First-principles data

compound & symmetry & case & functional & remark & formation energy [eV per atom] & measured \\
\hline
calcium scandium vanadium oxide (Ca2ScVO6) & P2_1/c, No. 14 & - & DFT (PBE) & - & -2.9 & - \\
strontium tin niobium oxide (Sr2SnNbO6) & Pmm2, No. 25 & - & PW91 & - & -2.6 & - \\
sodium iron bromide (NaFeBr4) & P4/mmm, No. 123 & - & DFT (r2SCAN) & - & -0.9 & - \\
MoSeTe & P-6m2, No. 187 & - & r2SCAN+D3(BJ) & - & -0.5 & - \\
gallium aluminum antimonide (Ga3Al2Sb5) & Imm2, No. 44 & - & SevenNet-0 (machine-learned potential) & - & -0.2 & - \\
intermetallic W3Ag & P2/m, No. 10 & - & DFT (PBEsol) & doubtful: it includes the strain energy of another functional's geometry & 0.5 & - \\
strontium ruthenium sulfide (SrRuS3) & Pm-3m, No. 221 & - & SevenNet-l3i5 (machine-learned potential) & - & -0.6 & - \\
intermetallic MnFePtPd5 & Pmmm, No. 47 & - & MACE-MPA-0 (machine-learned potential) & - & -0.2 & - \\
titanium platinum nickel silicide (Ti2PtNiSi2) & P2_1/m, No. 11 & - & DFT (PBE) & - & -0.9 & - \\
GeSi5C6 & P3m1, No. 156 & - & DFT (PBE) & - & -0.2 & - \\
intermetallic CaAg & Cmcm, No. 63 & - & PET-OMat-S (machine-learned potential) & - & -0.3 & formation enthalpy -56 kJ/mol (alpha-TlI type, solution calorimetry) \\
Sn3S5Se & Cm, No. 8 & - & PET-OMat-S+D3(BJ) (machine-learned potential) & - & -0.5 & - \\
sodium manganese iron oxide (Na3Mn2FeO6) & P-1, No. 2 & - & PBE+U & - & -1.9 & - \\
strontium yttrium tantalum fluoride (Sr2YTaF12) & C222, No. 21 & - & SCAN & doubtful: it includes the strain energy of another functional's geometry & -4.0 & - \\
ZrPtP2I2 & Pm, No. 6 & - & vdW-DF-cx & doubtful: it includes the strain energy of another functional's geometry & -0.6 & - \\
copper gallium indium oxide (Cu2GaInO4) & P-3m1, No. 164 & - & MACE-MPA-0 (machine-learned potential) & - & -1.3 & - \\
Rb4MgCo3F12 & Im-3m & - & PBE+U & - & -2.8 & - \\
SnGeN2 & P-6m2, No. 187 & - & rev-vdW-DF2 & - & 0.6 & - \\
zirconium molybdenum nitride (ZrMoN2) & P-3m1, No. 164 & P-3m1 ordering, 8% unlike pairs & PET-OMAD-S (machine-learned potential) & - & -1.0 & - \\
potassium manganese fluoride (KMn4F13) & I-4, No. 82 & - & PBE+U & - & -2.7 & - \\
intermetallic Ni3Cu3Sn2 & Pm, No. 6 & - & revTPSS & doubtful: it includes the strain energy of another functional's geometry & -0.2 & - \\
zirconium tin selenide (ZrSnSe4) & I-4, No. 82 & - & DFT (PBEsol) & - & -0.6 & - \\
Ca2CdH6 & I4/mmm & - & DFT (PBEsol) & - & -0.3 & - \\
zinc-blende InSb & F-43m & - & DFT (PBE) & - & -0.1 & formation enthalpy -30.5 kJ/mol (298.15 K) \\
TiSe2 & - & sheet & DFT (PBE) & doubtful: it includes the strain energy of another functional's geometry & -1.1 & - \\
ScPb2SbS6 & Fm-3m, No. 225 & - & PET-OMAD-S (machine-learned potential) & - & -0.4 & - \\
tin lead oxide (SnPbO2) & Cm, No. 8 & - & r2SCAN+rVV10 & doubtful: it includes the strain energy of another functional's geometry & -1.2 & - \\
strontium aluminum niobium oxide (SrAl2NbO6) & I-42m, No. 121 & - & AM05 & doubtful: it includes the strain energy of another functional's geometry & -2.7 & - \\
FeTe (iron telluride) & P6_3/mmc, No. 194 & - & DFT (PBEsol) & - & 0.2 & - \\
intermetallic AgCuIn2 & Pmm2, No. 25 & - & LAK & doubtful: it includes the strain energy of another functional's geometry & 0.2 & - \\
Al2SeS & Pmn2_1, No. 31 & - & DFT (PBEsol) & - & -0.7 & - \\
Rb2GeSnIBr5 & Pmmm, No. 47 & - & DFT (PBEsol) & - & -1.2 & - \\